First-principles data

Calculations on Cu4In3GaO8 (C2/m) with DFT-LDA yield an electron effective mass m* of 0.47 m_e.
Calculations on SrPb$_3$ (Pm$\bar{3}$m) with GGA-PBEsol yield a calculated VBM–CBM gap of 0.00 eV. Experimentally, it has a band gap of 0 eV (a metal, no gap).
With GGA-PBEsol, we obtain for Ni$_9$Al$_2$Ge (P4/mmm) a lowest ω$_{opt}$(Γ) (< 0 if imaginary) of 111.5 cm⁻¹.
Calculations on nisbite (nickel diantimonide) (-1.2% (001) biaxial strain) with GGA-PBE yield a DOS within ~0.2 eV of E$_F$ of 0.420 states/eV per atom, a strain energy of 3.374 meV/atom and a direction-averaged in-plane stress σ$_{ip}$ (positive for tension) of -2.135 GPa.
With SevenNet-0 (machine-learned potential), we obtain for GeBi2SeTe3 (Imm2) a lowest ω$_{opt}$(Γ) (< 0 if imaginary) of -60.86 cm⁻¹.
With rigid-ion Morse (force field), we obtain for Ca3ZnO4 (Pm-3m) a mean atomic volume of 12.8 Å³ per atom.
Calculations on Li$_2$AuIn (F$\bar{4}$3m) (under 5 GPa) with r2SCAN meta-GGA (remark: doubtful) yield a lowest ω$_{opt}$(Γ) (< 0 if imaginary) of 136.0 cm⁻¹.
Calculations on ZrHfCN (R3m) with WC (remark: doubtful: it includes the strain energy of another functional's geometry) yield an E$_{form}$ of -1.50 eV atom⁻¹.
Calculations on KSr$_2$AsI$_2$ (P$\bar{6}$m2) (fixed RbSr$_2$AsI$_2$ cell) with GGA-PBEsol (remark: doubtful) yield a static ε$_r$ of 10.7.
With GGA-PBEsol, we obtain for ordered Hf$_{0.25}$Ti$_{0.75}$Si$_{0.5}$Ge$_{0.5}$ (Pm) a mean atomic volume of 15.6 Å³ per atom.
Calculations on ZrNi (P4/mmm) (at 7.5 GPa) with GGA-PBEsol yield a mass density of 8.206 g cm⁻³, an average nearest-neighbor distance of 2.701 Å and a minimum pair distance r$_{min}$ around Ni sites of 2.701 Å.
Calculations on a sheet of Sb$_2$Se$_2$Te (isotropic in-plane strain of +3%) with r2SCAN meta-GGA yield an IP of 5.84 eV.
With GGA-PBEsol, we obtain for brannerite-type manganese(II) metavanadate (-3% (010) biaxial strain) a net magnetization of 0.55 Bohr magnetons per atom.
With GGA-PBE, we obtain for Zn2SnSiO6 (R3) (-1.2% biaxial strain in the (0001) plane) an electron effective mass m* of 0.25 m_e.
Calculations on Hf$_5$NbN$_6$ (C2/m) with MACE-MPA-0 (machine-learned potential) yield a G$_H$ of 118.3 GPa, a Young's modulus (Voigt–Reuss–Hill average) of 310.8 GPa, a ν$_H$ of 0.314, a speed of sound (longitudinal, polycrystalline) of 5.837 km/s, an isotropic aggregate V$_S$ of 3.041 km/s and a Debye temperature Θ$_D$ from the average sound velocity of 447.9 K.
Calculations on AgInSnO$_4$ (Pmc2$_1$) with r2SCAN meta-GGA yield a mean atomic volume of 13.2 Å³ per atom.
Calculations on epsilon-Cu$_3$Sn (Pmmn) with PBE+D3(BJ) yield a calculated VBM–CBM gap of 0.00 eV. Measurements on Cu3Sn (Cmcm) find a band gap of 0 eV (metallic, no gap).
Calculations on wurtzite AlP (P63mc) with r2SCAN+D4 (remark: without LO-TO splitting) yield a highest-frequency Γ mode without LO–TO splitting of 444 cm⁻¹.
With PBE+U, we obtain for Hg$_2$NiOF$_4$ (Cmc2$_1$) a largest single-site spin moment (m$_{max}$) of 1.830 μ_B.
With B3PW91, we obtain for ordered In$_{0.5}$Al$_{0.5}$P (P$\bar{4}$m2) (+1% biaxial (001) strain at constant perpendicular cell length) a calculated smallest valence-to-conduction band gap at the same k-point of 2.661 eV. When In0.5Al0.5P (alloy, F-43m) is measured, the smallest direct gap is 2.69 eV (film, 5 K).
Calculations on ordered Mn$_2$In$_{0.5}$Al$_{0.5}$C (P$\bar{6}$m2) with GGA-PBE yield a net magnetization of 0.97 Bohr magnetons per atom.
With r2SCAN meta-GGA, we obtain for a sheet of germanium monophosphide an electron affinity χ of 3.96 eV.
Calculations on K$_2$MoCl$_3$Br$_3$ (R3m) with MACE-MPA-0 (machine-learned potential) yield a lowest ω$_{opt}$(Γ) (< 0 if imaginary) of -33.82 cm⁻¹.
Calculations on Cs$_2$HgInBr$_6$ (P4/mmm) with SevenNet-l3i5 (machine-learned potential) yield a lowest ω$_{opt}$(Γ) (< 0 if imaginary) of 20.01 cm⁻¹.